{"compound": "MoRu2Al(110) slab", "space_group": "#123", "system": "slab thickness = 4.2 Å", "method": "DFT-HSE06", "calculated bandgap energy [eV]": 0.00}
{"compound": "Ti2TaRu6Al3(10-10) slab", "space_group": "#164", "system": "slab thickness = 7.4 Å", "method": "PET-OMat-S (machine-learned potential)", "specific surface energy [J/m2]": 2.66}
{"compound": "Mn2Fe2PtNi", "space_group": "#38", "method": "DFT-PBEsol", "remark": "doubtful", "unit-cell edge length a [angstrom]": 3.571, "lattice parameter b [angstrom]": 3.579, "lattice parameter c [angstrom]": 10.76, "crystallographic density Dx [g/cc]": 11.47, "avg. NN distance rNN [angstrom]": 2.463, "mean Pt–neighbor distance (12 nearest neighbors) [angstrom]": 2.558}
{"compound": "Ta3Nb4", "space_group": "#139", "method": "DFT-PBEsol", "lowest zone-center optical phonon frequency (negative if imaginary) [cm⁻¹]": 38.78}
{"compound": "GaAlSe3", "system": "tin on the gallium site in a sheet, 1 out of 6", "method": "DFT-r2SCAN", "calculated largest spacing between adjacent energy levels near the Fermi level [eV]": 1.339, "calculated HOMO-LUMO gap [eV]": 0.521}
{"compound": "Ti4ZnInN2", "space_group": "#187", "method": "r2SCAN+D3(BJ)", "D(E) averaged from about 0.4 eV below to about 0.4 eV above EF [states/eV per atom]": 0.436}
{"compound": "PtNi3Al4", "space_group": "#139", "system": "indium on the aluminum site, 1 out of 16", "method": "DFT-r2SCAN", "unit-cell edge length a [angstrom]": 4.129, "lattice parameter c [angstrom]": 11.90, "doped-site bond distance d_avg, averaged over the 14 nearest neighbours [angstrom]": 2.778, "change in average atomic volume [%]": 1.827}
{"compound": "BeZnSi2As4", "space_group": "#5", "method": "PET-MAD-S 1.6 (machine-learned potential)", "heat of formation [eV per atom]": -0.28}
{"compound": "Hf2WSi2(100) slab", "space_group": "#127", "system": "slab thickness = 9.9 Å", "method": "DFT-HSE06", "D(E) averaged from about 0.2 eV below to about 0.2 eV above EF [states/eV per atom]": 0.568}
{"compound": "Ba4CrCuF12", "space_group": "C2/m", "method": "DFT-HSE06", "remark": "doubtful: two programs disagree under PBEsol", "largest single-site spin moment (m_max) [μ_B]": 2.858}
{"compound": "La3CoBi(100) slab", "space_group": "#140", "system": "slab thickness = 7.4 Å", "method": "WC", "remark": "doubtful: it includes the strain energy of another functional's geometry", "specific surface energy [J/m2]": 0.97}
{"compound": "Au5Cu4", "space_group": "#139", "method": "DFT-r2SCAN", "unit-cell edge length a [angstrom]": 8.689, "lattice parameter c [angstrom]": 3.567, "crystallographic density Dx [g/cc]": 15.28, "avg. NN distance rNN [angstrom]": 2.652, "minimum distance between any two atoms [angstrom]": 2.617}
{"compound": "ordered Hg0.5Zn0.5Se0.5Te0.5", "space_group": "#115", "system": "lithium on the zinc site (next to 4 Se), 1 out of 8", "method": "DFT-r2SCAN", "substitution energy [eV]": -0.42}
{"compound": "epsilon-Ti2N(101) slab", "space_group": "#136", "system": "slab thickness = 10.2 Å", "method": "DFT-PBEsol", "D(E) averaged from about 0.2 eV below to about 0.2 eV above EF [states/eV per atom]": 0.947}
{"compound": "As2Te3", "space_group": "#2", "system": "sulfur on the arsenic site, 1 out of 18", "method": "rVV10", "substitution energy [eV]": 0.62}
{"compound": "Nb2Tl5S4Br9", "space_group": "#12", "system": "indium on the thallium site (6-fold site), 1 out of 10", "method": "DFT-r2SCAN", "substitution energy [eV]": 0.51}
{"compound": "La2Ir3Ni", "space_group": "#166", "method": "DFT-r2SCAN", "crystallographic density Dx [g/cc]": 13.78, "avg. NN distance rNN [angstrom]": 2.782, "unit-cell edge length a [angstrom]": 5.484, "lattice parameter c [angstrom]": 12.67, "mean Ir–neighbor distance (6 nearest neighbors) [angstrom]": 2.708}
{"compound": "BaPtZn3(010) slab", "space_group": "#36", "system": "slab thickness = 18.0 Å", "method": "DFT-r2SCAN", "remark": "doubtful: the cells may differ in a second way, such as a distortion that only some of them made, so their differences needn't come from the stated change", "film thickness t from the outermost nuclear positions [angstrom]": 17.12}
{"compound": "Au3Sn4", "system": "(100)-oriented film, ca. 8 Å thick, in the ordered crystal's own setting", "method": "DFT-HSE06", "calculated bandgap energy [eV]": 0.00}
{"compound": "orthorhombic LaGaO3", "space_group": "#62", "system": "hafnium on the lanthanum site, 1 out of 8", "measured": "undoped LaGaO3 (orthorhombic perovskite, Pnma): band gap 4.4 eV", "method": "DFT-r2SCAN", "calculated largest spacing between adjacent energy levels near the Fermi level [eV]": 4.003, "calculated HOMO-LUMO gap [eV]": 0.000}
{"compound": "Ti3SiGe5", "space_group": "#5", "method": "DFT-HSE06", "heat of formation [eV per atom]": -0.43}
{"compound": "SrAs2O6(10-11) slab", "space_group": "#193", "system": "slab thickness = 5.9 Å", "method": "DFT-HSE06", "electron affinity χ [eV]": 3.20}
{"compound": "ScZr5Zn4(110) slab", "space_group": "#123", "system": "slab thickness = 4.6 Å", "method": "DFT-HSE06", "electron work function [eV]": 3.65}
{"compound": "Cu2GeSe3", "space_group": "#36", "measured": "Cu2GeSe3 (Imm2): band gap 0.78 eV (direct)", "method": "HISS", "calculated direct band gap [eV]": 1.318}
{"compound": "Sr2Au3Ga6", "space_group": "#157", "system": "neutral missing gallium atom (4-fold site), pure-element reservoirs, 33-atom supercell", "method": "r2SCAN+SOC", "remark": "doubtful: it includes the strain energy of another functional's geometry", "defect formation enthalpy ΔHf [eV]": 1.28}
{"compound": "La3Cr2N6", "space_group": "I4/mmm", "system": "(101) surface, 11.2 Å film", "method": "DFT-r2SCAN", "remark": "doubtful", "largest single-site spin moment (m_max) [μ_B]": 1.705}
{"compound": "ordered Cs1.5K0.5AuP", "space_group": "#6", "method": "DFT-r2SCAN", "volume per atom [Å³ per atom]": 33.7}
{"compound": "TiO2", "space_group": "P3121", "system": "Cl substituting for O, 1 in 18", "method": "DFT-PBEsol", "unit-cell edge length a [angstrom]": 5.764, "lattice parameter c [angstrom]": 6.328, "doped-site bond distance d_avg, averaged over the 2 nearest neighbours [angstrom]": 2.361, "change in average atomic volume [%]": 2.226}
{"compound": "Sc3Ru2PdIn3", "space_group": "#189", "method": "DFT-r2SCAN", "heat of formation [eV per atom]": -0.55}
{"compound": "MgTiNi2Sb2", "space_group": "I-42d", "measured": "MgTiNi2Sb2 (alloy, F-43m): band gap 0.22 eV (thermal activation of electrical conductivity)", "method": "DFT-HSE06", "calculated largest spacing between adjacent energy levels near the Fermi level [eV]": 0.561, "calculated HOMO-LUMO gap [eV]": 0.561}
{"compound": "Sc2ZnSnN4", "space_group": "#6", "system": "cadmium on the zinc site, 1 out of 4", "method": "DFT-HSE06", "calculated largest spacing between adjacent energy levels near the Fermi level [eV]": 1.935, "calculated HOMO-LUMO gap [eV]": 1.935}
{"compound": "Ca2Cu3Ga(10-10) slab", "space_group": "#194", "system": "slab thickness = 9.2 Å", "method": "HISS", "remark": "doubtful: it includes the strain energy of another functional's geometry", "specific surface energy [J/m2]": 0.69}